Computed values

DFT (PBE) gives TiSi (titanium monosilicide) in Cmmm (remark: doubtful) a mean Fermi velocity of 4.146 10⁵ m/s. DFT (PBE) predicts that TiMoSeTe₃ in P3m1 has a computed gap between filled and empty levels of 0.000 eV. RPBE predicts that HfSiO₄ (hafnium silicate) in F-43m has a computed widest gap near the Fermi level of 4.754 eV and a computed gap between filled and empty levels of 4.754 eV. In experiments on HfSiO4 (amorphous), the band gap is 6.0 eV. DFT (PBE) gives a sheet of CrRu2O6 a formation energy of -1.05 eV per atom. DFT (PBEsol) predicts that tr3-calcium disilicide(10-11) (6.5 Å film) has a work function of 3.98 eV. DFT-LDA predicts that an ultrathin sheet of GaS (gallium(II) sulfide) in R3m (3 layers) has an ionization potential of 5.94 eV. Experimentally, GaS (P63/mmc) has an ionisation energy of 6.5 eV (ultraviolet photoemission in ultrahigh vacuum). vdW-DF2 predicts that an ultrathin sheet of rhombohedral boron nitride (3 layers) has a hole mass (harmonic mean over directions) of 1.085 m_e. DFT (PBE) predicts that a neutral Se-on-W antisite (site 3 of 4) in W4S3Se5 in P3m1 (36-atom cell, from the pure elements) (remark: doubtful: it includes the strain energy of another functional's geometry) has a formation energy of 5.41 eV. DFT (PBEsol) predicts that VWSi₄ in Cmmm has a density of states within about 0.2 eV of the Fermi level of 0.328 states/eV per atom. DFT (PBEsol) predicts that Zr_Ti (site 2 of 3) in TaTi₃Si₄ in Pmmm (16.7% Zr) has a density of states within about 0.4 eV of the Fermi level of 0.569 states/eV per atom. r2SCAN meta-GGA predicts that ZrTiSi4 in F222 (remark: doubtful: it includes the strain energy of another functional's geometry) has a formation energy of -0.48 eV per atom. r2SCAN meta-GGA predicts that FeCo₃(111) in Pm-3m (6.0 Å film) has a mean distance to the nearest neighbour of 2.462 Å, a distance between the film's outermost nuclei of 4.013 Å and a shortest distance between two atoms of 2.460 Å.